PBEsol predicts that Hf2Zn2Ga in P4/mbm has a calculated bandgap of 0.00 eV.

r2SCAN predicts that the (010) surface of AgSn5 in Cmmm (22.0 Å film) has a calculated bandgap of 0.00 eV.

When ZnCd2Se3 (alloy, P63mc) is measured, the band gap is 1.99 eV (295 K, photoluminescence). HISS predicts that ZnCd<sub>2</sub>Se<sub>3</sub> in No. 156 has a calculated bandgap of 1.98 eV.

HSE12s gives a (010)-oriented Fe<sub>9</sub>Ge surface in No. 12 (d<sub>slab</sub> = 7.9 Å) a calculated bandgap of 0.00 eV.

Measurements on AlP (F-43m) find a band gap of 2.45 eV (300 K, indirect absorption edge). HISS predicts that AlP in No. 136 has a calculated bandgap of 2.88 eV.

HSE06 predicts that a (100)-oriented MgK<sub>2</sub>GeS<sub>4</sub> surface in No. 121 (d<sub>slab</sub> = 3.8 Å) has a calculated bandgap of 3.82 eV.

HSE06 predicts that CdMgNaCsSb<sub>2</sub> in No. 8 has a calculated bandgap of 0.79 eV.

HSE06 predicts that the (110) surface of NaBa2O6I in Fm-3m (8.8 Å film) has a calculated bandgap of 3.92 eV.

HSE06 gives the (100) surface of CsCu2Cl2I in P21/m (21.2 Å film) a calculated bandgap of 3.48 eV.

HSE06 predicts that a (100)-oriented GaIr<sub>2</sub>CaSi surface in No. 129 (d<sub>slab</sub> = 8.2 Å) has a calculated bandgap of 0.00 eV.

HSE06 gives Ga<sub>2</sub>AgAsSe<sub>2</sub> in No. 119 a calculated bandgap of 0.90 eV.

evGW0@PBEsol gives irarsite (IrAsS) in No. 198 a calculated bandgap of 2.00 eV.

HISS gives a (100)-oriented Ga<sub>2</sub>AuPdCa surface in No. 129 (d<sub>slab</sub> = 4.2 Å) a calculated bandgap of 0.00 eV.

r2SCAN+SOC gives a (101)-oriented MoSi2-type PdTi<sub>2</sub> surface in No. 139 (d<sub>slab</sub> = 8.8 Å) a calculated bandgap of 0.00 eV.

HSE06+D3(BJ) gives SbSeCl in No. 156 a calculated bandgap of 1.46 eV.

optB88-vdW gives a (110)-oriented MoW<sub>5</sub> surface in No. 12 (d<sub>slab</sub> = 12.0 Å) a calculated bandgap of 0.00 eV.

rev-vdW-DF2 predicts that ordered GeSe<sub>0.5</sub>Te<sub>0.5</sub> in No. 11 has a calculated bandgap of 0.22 eV.

LDA predicts that SnPbMgSe<sub>3</sub> in No. 156 has a calculated bandgap of 0.20 eV.

PBEsol gives the (100) surface of ZrNiGe in Pnma (6.5 Å film) a calculated bandgap of 0.00 eV.

HSE12 gives a (001)-oriented HfCu<sub>2</sub>S<sub>2</sub>Se surface in No. 12 (d<sub>slab</sub> = 13.3 Å) a calculated bandgap of 1.91 eV.

r2SCAN predicts that a (11-20)-oriented SnGe<sub>3</sub>Se<sub>3</sub>Te surface in No. 160 (d<sub>slab</sub> = 4.0 Å) has a calculated bandgap of 1.17 eV.

HSE06 gives a (100)-oriented TiTl<sub>2</sub>O<sub>3</sub> surface in No. 62 (d<sub>slab</sub> = 6.3 Å) (remark: doubtful: the cells may differ in a second way, such as a distortion that only some of them made, so their differences needn't come from the stated change) a calculated bandgap of 3.54 eV.

PBEsol gives the (110) surface of VWSn in I4/mmm (4.5 Å film) a calculated bandgap of 0.00 eV.

HSE06 gives a (10-10)-oriented Ga<sub>2</sub>Ni<sub>2</sub>ScLa surface in No. 164 (d<sub>slab</sub> = 7.4 Å) a calculated bandgap of 0.00 eV.